Task: estimate the MACE-MPA-0 (machine-learned potential) result for R8 Sn [R-3, #148] (remark: doubtful).
Answer: mean atomic volume 33 Å³ per atom
Measurements on Sn (I41/amd) find a volume of 27.06 Å³/atom (298 K, diffraction).

Q: What does PBEsol+D3 give for ordered Ga0.5Al0.5As0.5P0.5 [Pm, #6] (remark: doubtful: it includes the strain energy of another functional's geometry)?
A: The mixing energy relative to GaAlAs2 and GaAlP2 in the Pmn21 structure is 10.32 meV/atom.

Q: What does HSE give for the ordered Cd0.5Hg0.5S0.75Se0.25(11-20) surface [P3m1, #156] (d_slab = 10.7 Å)?
A: The calculated bandgap energy is 2.1 eV.

Task: estimate the HSE03 result for the (110) surface of MgO [Fm-3m] (22.5 Å film).
Answer: ionization energy 5.6 eV
In the lab, MgO (Fm-3m) shows an ionisation energy of 6.7 eV (MIES).

Q: What does optB86b-vdW give for SnGe2 [P3m1, #156]?
A: The DOS within ~0.4 eV of EF is 0.103 states/eV per atom.

Task: estimate the PW91 result for the Ge3SSeTe(010) surface [Cm, #8] (d_slab = 8.0 Å).
Answer: ionization energy 5.0 eV

Q: What does GGA-PBE give for a neutral missing fluorine atom (2-fold site) in TlAlF4 [I4/mcm, #140] (24-atom supercell)?
A: The total magnetic moment per cell is 1 μ_B and the largest on-site spin moment is 0.294 μ_B.

Q: What does LDA give for the (100) surface of rutile MoO2 [P42/mnm] (9.3 Å film) (remark: doubtful: it includes the strain energy of another functional's geometry)?
A: The specific surface energy is 1.6 J m-2.

Task: estimate the GGA-PBE result for the (100) surface of D022 TiAl3 [I4/mmm] (5.8 Å film).
Answer: DOS within ~0.2 eV of EF 0.886 states/eV per atom

Q: What does HSE06@PBE give for a 2D form of HgSbSe3?
A: The ionization energy is 6.0 eV.

Task: estimate the rSCAN result for ordered Ge0.125Sn0.875 [P-43m, #215].
Answer: calculated bandgap energy 0.0 eV

Task: estimate the GGA-PBEsol result for a tungsten-on-niobium substitution (site 5 of 8) in Nb2CN [Pm, #6] (on 1 of 16 sublattice sites) (remark: doubtful: the cells may differ in a second way, such as a distortion that only some of them made, so their differences needn't come from the stated change).
Answer: DOS within ~0.4 eV of EF 0.384 states/eV per atom

Q: What does PET-OMat-S (machine-learned potential) give for SnGeSi4 [P-1, #2]?
A: The longitudinal wave velocity of the polycrystalline aggregate is 6.060 km s⁻¹, the speed of sound (shear waves, polycrystal) is 3.595 km s⁻¹ and the θD from the mean sound velocity is 416.4 K.

Q: What does GGA-PBE give for an iron-on-nickel substitution (site 2 of 2) in Co2Ni3Si10 [C2/m, #12] (on 1 of 6 sublattice sites)?
A: The a is 6.599 Å, the b is 19.01 Å, the cell parameter along the c axis is 3.807 Å, the mean dopant-site bond length (CN = 8) is 2.311 Å and the volume change per atom is -0.442 %.

Task: estimate the TPSS result for Y2InCu [P4/mmm, #123].
Answer: DOS within ~0.4 eV of EF 0.862 states/eV per atom

Task: estimate the r²SCAN result for a 2D form of ordered Hf0.5Ti0.5S2 [P2/m, #10] (layer number N = 1).
Answer: hole effective mass (harmonic mean over directions) 0.216 m_0

Task: estimate the GGA-PBEsol result for PtPdGeSi [Pmn21].
Answer: mean atomic volume 15 Å³ per atom

Q: What does optB88-vdW give for Hf2SnS6 [C2/m, #12]?
A: The bulk elastic modulus is 38 GPa.

Task: estimate the HSEsol result for scacchite (MnCl2) [R-3m, #166] (remark: not the ground state).
Answer: calculated bandgap energy 4.4 eV

Task: estimate the r²SCAN result for a neutral missing tellurium atom (next to 2 Al, 1 Ga and 1 In) in ordered Al0.5In1.5GaTe2S2 [Pm, #6] (28-atom supercell).
Answer: average nearest-neighbor outward relaxation at the defect site 0.249 Å and greatest distance moved by any host atom 1.305 Å

Q: What does PBE+D3(BJ) give for Zr substituting for Nb in NbWS3Se [P3m1] (1 in 4)?
A: The a is 3.273 Å, the cell parameter along the c axis is 12.25 Å, the mean dopant-site bond length (CN = 6) is 2.574 Å and the volume change per atom is 1.798 %.

Task: estimate the MACE-MPA-0 (machine-learned potential) result for WRh3 [P63/mmc, #194].
Answer: mean atomic volume 14 Å³ per atom
As measured, it has a volume of 14.00 Å³/atom (diffraction).

Task: estimate the GGA-PBE result for the ordered W0.5Mo0.5Si2(010) surface [Cmmm, #65] (d_slab = 15.6 Å) (remark: doubtful: it includes the strain energy of another functional's geometry).
Answer: specific surface energy 2.4 J m-2

Task: estimate the HSE result for TiSi2O6 [C2].
Answer: calculated bandgap energy 5.9 eV